At the r2SCAN0 level, VCsO3 (Pbcm, No. 57) (at the r²SCAN equilibrium geometry) shows a calculated smallest valence-to-conduction band separation at the same k-point of 5.78 eV. Experiment gives Si (Fd-3m) a smallest direct gap of 3.4 eV (diamond, approximate). At the LC-ωPBE level, Si-I (at the r²SCAN equilibrium geometry) shows a calculated smallest valence-to-conduction band separation at the same k-point of 7.75 eV. In experiments on Be2SiO4 (R-3), the band gap is 8.5 eV (single crystal, 300 K, estimate from VUV reflection and luminescence excitation spectra). According to r2SCAN0, phenakite (Be2SiO4) has a calculated smallest valence-to-conduction band separation at the same k-point of 9.22 eV. In experiments on KH3Se2O6 (Pbcn), the optical gap is 4.88 eV (single crystal, 293 K, optical absorption edge). According to r2SCANh, KH3Se2O6 (Pbcn, No. 60) has a calculated smallest valence-to-conduction band separation at the same k-point of 6.09 eV.